{"formula": "CsSnIClBr", "sg": "Pmm2", "case": "2:2 superlattice", "xc": "GGA-PBEsol", "cell volume per atom [Å^3/atom]": 40}
{"formula": "GeC", "case": "two-dimensional structure, 180°-twisted bilayer, C-on-Ge stacking", "xc": "rev-vdW-DF2", "binding energy per unit area between the two layers [J/m²]": 0.293}
{"formula": "SbNbCS", "sg": "Imm2", "xc": "SevenNet-0 (machine-learned potential)", "remark": "doubtful: it relaxed to a cell whose proportions differ from the given one's by over 8%", "incompressibility [GPa]": 58}
{"formula": "WSeS", "sg": "R3m", "case": "1:1 superlattice", "xc": "HSE06@PBE", "theoretical energy gap [eV]": 1.3, "experimental value": "WSeS (R3m): optical gap 1.84 eV (film, 1 layer, photoluminescence band centre)"}
{"formula": "TiPdPtNiSi4", "sg": "Pm", "case": "2:2 superlattice", "xc": "MACE-MPA-0 (machine-learned potential)", "formation energy per atom [eV/atom]": -0.5}
{"formula": "BaSrHfZrO6", "sg": "P4mm", "case": "1:1 superlattice", "xc": "GGA-PBEsol", "ρ_calc [g/cm3]": 6.879, "mean NN distance [Å]": 2.234, "unit-cell edge length a [Å]": 4.146, "lattice constant c [Å]": 8.293, "average distance d_avg from Hf to the 6 nearest atoms [Å]": 2.072, "average distance d_avg from Zr to the 6 nearest atoms [Å]": 2.074}
{"formula": "Ga3P2As", "sg": "Cm", "xc": "PBEsol+D3", "effective mass of electrons [m_0]": 0.16}
{"formula": "MgCdO2", "sg": "P-4m2", "xc": "PBE+D3", "remark": "doubtful: it includes the strain energy of another functional's geometry", "formation energy per atom [eV/atom]": -1.8}